Simulation summary

With rVV10, we obtain for In3GaP4 [No. 25] an average volume per atom of 25.2 Å³ per atom.
With hybrid DFT (HSE06), we obtain for Y2CuZnBi2O2 [No. 115] a theoretical Eg of 0.00 eV.
Calculations on MoPtO4 [No. 109] (lattice fixed to that of MnPtO4) with DFT (r2SCAN) (remark: without LO-TO splitting) yield a highest phonon wavenumber at q = 0 (without LO–TO splitting) of 839 cm⁻¹.
With DFT (r2SCAN), we obtain for RbNbTe3 [No. 36] an average volume per atom of 35.2 Å³ per atom.
Calculations on AgAl4 [R-3m] with hybrid DFT (HSE06) yield a DOS within ~0.2 eV of EF of 0.254 states/eV per atom.
With DFT (LDA), we obtain for Sn2OFBr [No. 67] ([010]–[001] shear strain: +3.6%) a strain energy of 1.544 meV/atom and a shear stress of 0.725 GPa.
With DFT (LDA), we obtain for Nb5W3 [No. 155] an average volume per atom of 16.9 Å³ per atom.
Calculations on BiSb3Te6 [No. 8] with vdW-DF2 yield an average volume per atom of 39.4 Å³ per atom.
Calculations on Li2O [Pnma] (+2.4% biaxial strain in the (001) plane) with DFT (r2SCAN) yield an average volume per atom of 7.8 Å³ per atom. Experimentally, unstrained Li2O (Fm-3m) has a volume of 8.23 Å³/atom (diffraction).
With hybrid DFT (HSE06), we obtain for KNa7Se4 [No. 215] a theoretical Eg of 3.01 eV.
Calculations on GaAl3PAs3 [No. 38] (-1.5% equibiaxial strain in (001)) with PET-OMat-S (machine-learned potential) yield a mean phonon thermal conductivity κph at a temperature of 300 K of 38.97 W/m·K and a Tr(κL)/3 at 300 K with zero isotopic mass variance of 39.52 W/m·K.
With DFT (r2SCAN), we obtain for Zn2Ge2PAs3 [No. 5] an average electron effective mass of 0.06 mₑ.